DFT results

compound; symmetry; system; theory; remark; result; expt.
gallium aluminum oxide GaAlO3; Cm; -1.6% biaxial strain parallel to (100); PBEsol; -; "maximum distance from O to its first-shell neighbors 2.057 Å; strain perpendicular to the (100) plane 1.902 %"; -
ZrSnS4; P-4m2; at 1 GPa; PBEsol; -; "cell length a 4.337 Å; lattice parameter c 6.625 Å; ρ 4.507 g/cm3; mean nearest-neighbor separation 2.505 Å; minimum first-shell distance around Sn 2.538 Å; maximum distance from Sn to its first-shell neighbors 2.538 Å"; -
Sc3GaO6; R3; +3% biaxial strain in the (11-20) plane, other dimensions held; r2SCAN; -; "mean nearest-neighbor separation 2.045 Å; minimum first-shell distance around Sc 2.064 Å; maximum distance from Sc to its first-shell neighbors 2.283 Å"; -
w-boron nitride; P63mc; (0001) plane strained biaxially by +2.4%, remaining dimensions unchanged; non-SCC DFTB (tight binding); without LO-TO splitting; highest-frequency Γ mode without LO–TO splitting 926 cm-1; unstrained BN (hexagonal, AA' stacking, P63/mmc): highest zone-centre phonon = 1366 cm⁻¹ (Raman spectroscopy)
BaSrF4; Imma; -; PBE; -; average electron effective mass 0.54 mₑ; -
GeBiSbSe4; I-4m2; -; PET-OMat-S (machine-learned potential); -; atomic volume 27.4 Å^3/atom; -
Al3As2Sb; P3m1; under uniaxial strain of +0.75% in the [0001] direction; PBEsol; -; "E_strained − E_unstrained 0.473 meV atom⁻¹; σ (uniaxial, tension positive) 0.835 GPa"; -
Ta4AlC3 MAX phase; -; -; r2SCAN; -; atomic volume 12.8 Å^3/atom; volume = 12.64 Å³/atom (293 K, diffraction)